wolframite-type nickel tungsten oxide; SCAN+rVV10 (remark: not the ground state); maximum spin magnetic moment on a single atom: 1.689 Bohr magnetons; vs experiment: ordered moment 2.25 μB (for Ni, by neutron diffraction, on a single crystal)
defect chalcopyrite manganese selenogallate, (001) biaxial strain, ε = -2.4%; mBJ; maximum spin magnetic moment on a single atom: 4.233 Bohr magnetons; vs experiment: unstrained MnGa2Se4 (I-4): ordered moment 4.8 μB (for Mn, neutron powder diffraction at 4.2 and 3 K)
RuLaBa2O6 [R-3], uniaxial [0001] strain of -1%; B1WC (remark: not the ground state); maximum spin magnetic moment on a single atom: 2.100 Bohr magnetons; vs experiment: unstrained RuLaBa2O6 (P-1): ordered moment 1.96 μB (powder, for Ru, neutron diffraction)
IrRb4O4 [C2/m], fixed Cs4IrO4 cell; HSE06; maximum spin magnetic moment on a single atom: 1.458 Bohr magnetons
H4CrO2Br2 [C2/m]; AM05+U+SOC; maximum spin magnetic moment on a single atom: 3.817 Bohr magnetons; maximum magnitude of the site-projected orbital moment: 0.006 Bohr magnetons
HfV2S4Se2 [P-3m1]; HSE06+SOC; maximum spin magnetic moment on a single atom: 1.345 Bohr magnetons; maximum magnitude of the site-projected orbital moment: 0.017 Bohr magnetons
VK2I3F [Immm]; r²SCAN+D3(BJ)-ATM; maximum spin magnetic moment on a single atom: 2.398 Bohr magnetons
Sn2GaFe3 [P6/mmm]; r²SCAN; maximum spin magnetic moment on a single atom: 2.479 Bohr magnetons
V3S3SeTe2 [Cm]; TASK; maximum spin magnetic moment on a single atom: 1.338 Bohr magnetons
VKI3 [P63/mmc]; B3LYP (remark: not the ground state); maximum spin magnetic moment on a single atom: 2.826 Bohr magnetons
NiCuGe3O8 [Cm], (100) biaxial strain, ε = -2.25%; PBEsol+SOC; maximum spin magnetic moment on a single atom: 1.572 Bohr magnetons; maximum magnitude of the site-projected orbital moment: 0.202 Bohr magnetons
AlFeLa2O6 [I4/m], +3% equibiaxial strain in (001), other strain components zero; PBEsol+U (remark: not the ground state); maximum spin magnetic moment on a single atom: 4.254 Bohr magnetons
ZnVSe2 [P-4m2]; HSE06+D3(BJ); maximum spin magnetic moment on a single atom: 2.607 Bohr magnetons
Li2ReCl6 [R-3]; optB86b-vdW; maximum spin magnetic moment on a single atom: 2.334 Bohr magnetons
FeMnBaP2 [I-4m2]; r²SCAN+rVV10; maximum spin magnetic moment on a single atom: 3.114 Bohr magnetons
Cs2MoF5 [P4/mmm], -0.75% biaxial strain in the (001) plane; r²SCAN+D3(BJ)-ATM (remark: not the ground state); maximum spin magnetic moment on a single atom: 1.939 Bohr magnetons; ΔE vs. the undeformed cell: 0.305 meV atom⁻¹; mean in-plane stress (negative in compression): -0.294 GPa
MnAgF6 [R-3]; PBEsol (remark: doubtful); maximum spin magnetic moment on a single atom: 2.252 Bohr magnetons
alpha-O [C2/m], at 1.5 GPa; MN15-L; maximum spin magnetic moment on a single atom: 0.838 Bohr magnetons
VMg5O6 [C2/m]; BLYP; maximum spin magnetic moment on a single atom: 2.576 Bohr magnetons
CuC2N2Se2 [P-1]; rVV10; maximum spin magnetic moment on a single atom: 0.398 Bohr magnetons; density of states within about 0.2 eV of the Fermi energy: 0.314 states/eV per atom; spin polarization around the Fermi energy: -18.20 %
RhFr2F5 [P4/mmm], (001) biaxial strain, ε = -1%; r²SCAN-L; maximum spin magnetic moment on a single atom: 0.000 Bohr magnetons
Fe2PbI6 [C2/m]; B3LYP; maximum spin magnetic moment on a single atom: 3.543 Bohr magnetons
Tl2MnSnTe4 [I-42m]; r²SCAN; maximum spin magnetic moment on a single atom: 4.517 Bohr magnetons
SnCoMn2 [F-43m]; PBEsol+SOC (remark: doubtful: the run may have ended in a false, metastable or unconverged electronic or spin state); maximum spin magnetic moment on a single atom: 3.245 Bohr magnetons
UNI [P4/nmm]; LDA+U; maximum spin magnetic moment on a single atom: 1.997 Bohr magnetons
Co2Sc3Mg [P4/mmm]; WC; maximum spin magnetic moment on a single atom: 0.592 Bohr magnetons
Mn2ZrO6 [P-31m], at a pressure of 2.5 GPa; r²SCAN (remark: not the ground state); maximum spin magnetic moment on a single atom: 2.600 Bohr magnetons
LiRuF6 [P312], +3% biaxial strain in the (11-20) plane, other dimensions held; r²SCAN+D3(BJ); maximum spin magnetic moment on a single atom: 1.835 Bohr magnetons; ΔE vs. the undeformed cell: 5.229 meV atom⁻¹; mean in-plane stress (negative in compression): 2.204 GPa
hexagonal Gd2O3 [P-3m1], +3.38% shear strain between [1-100] and [0001]; PBEsol+SOC; maximum spin magnetic moment on a single atom: 6.736 Bohr magnetons; maximum magnitude of the site-projected orbital moment: 0.016 Bohr magnetons
CoSrF6 [R-3m]; r²SCAN; maximum spin magnetic moment on a single atom: 3.471 Bohr magnetons
PtNiF6 [R-3]; PBEsol; maximum spin magnetic moment on a single atom: 1.610 Bohr magnetons
O3-cobalt(IV) oxide; HSE06+D3(BJ); maximum spin magnetic moment on a single atom: 1.085 Bohr magnetons